Calculated properties

When Cd₃BeS₃Te in R3m is calculated with DFT-PBEsol, the atomic volume is 24 Å^3/atom.
When Ba₃Mg₂Cu₂Bi₄ in P3̄m1 is calculated with WC, the atomic volume is 31 Å^3/atom.
When ordered SnSe₀.₅Te₀.₅ in Pmmn is calculated with PET-OMat-S (machine-learned potential), the atomic volume is 30 Å^3/atom.
When Ta₄P₄Te₃Se in C2 is calculated with PET-MAD-S 1.6 (machine-learned potential), the atomic volume is 19 Å^3/atom.
We ran DFT (LDA) on Co₄Ir₂Ni₃ in C2/m (remark: doubtful) and found that its atomic volume is 11 Å^3/atom.
We ran PET-MAD-S 1.6 (machine-learned potential) on HfTaNbC3 in P3m1 and found that its atomic volume is 12 Å^3/atom.
When TiMoPtAl₃ in Amm2 is calculated with DFT (LDA), the atomic volume is 15 Å^3/atom.
When InGa₄PAs₄ in R3m (at 2 GPa) is calculated with GFN1-xTB (tight binding), the atomic volume is 23 Å^3/atom.
We ran DFT-HSE06 on Ti₄Al₃Ag in I4/mmm and found that its atomic volume is 16 Å^3/atom.
Experimentally, PbS (Fm-3m) has a volume of 26.15 Å³/atom (diffraction). When galena (PbS) in Fm-3m is calculated with DFT-PBEsol, the atomic volume is 26 Å^3/atom.
When NaIrTe2 in R3m is calculated with BLYP, the atomic volume is 28 Å^3/atom.
We ran DFT (LDA) on YNiGa2Al4 in P4/mmm and found that its atomic volume is 17 Å^3/atom.
We ran r2SCAN+D3(BJ)-ATM on In4Al3Sb6As in R3m and found that its atomic volume is 31 Å^3/atom.
In experiments on unstrained Nb4N5 (I4/m), the volume is 11.28 Å³/atom (diffraction). We ran HSEsol on Nb₄N₅ in I4/m (-1.6% biaxial strain in the (001) plane) and found that its atomic volume is 11 Å^3/atom.
We ran DFT-PBEsol on Ti₂AlN MAX phase (+1% biaxial strain in the (0001) plane) and found that its atomic volume is 13 Å^3/atom.
When unstrained VRh (P4/mmm) is measured, the volume is 13.58 Å³/atom (diffraction). We ran SevenNet-l3i5 (machine-learned potential) on VRh in Cmmm (-0.8% uniaxial strain along [001]) and found that its atomic volume is 14 Å^3/atom.
We ran PET-OMat-S (machine-learned potential) on Ta4CN in C2/m and found that its atomic volume is 14 Å^3/atom.
We ran MACE-MPA-0 (machine-learned potential) on SrZn₃O₄ in Pm3̄m and found that its atomic volume is 12 Å^3/atom.
When Zr₂WNi in P4/mmm is calculated with DFT-PBEsol, the atomic volume is 17 Å^3/atom.
When MoGe₂C₃ in P3m1 is calculated with WC, the atomic volume is 12 Å^3/atom.
We ran DFT-HSE06 on AuAl in P6̄m2 and found that its atomic volume is 19 Å^3/atom.
When ordered Mg₀.₇₅Zn₀.₂₅O in P3m1 is calculated with DFT (LDA), the atomic volume is 12 Å^3/atom.
When Y₃AgZn₂ in P4/mmm is calculated with DFT-r2SCAN, the atomic volume is 23 Å^3/atom.
We ran MACE-MPA-0 (machine-learned potential) on In₂SnGeTe₄ in P2/m and found that its atomic volume is 30 Å^3/atom.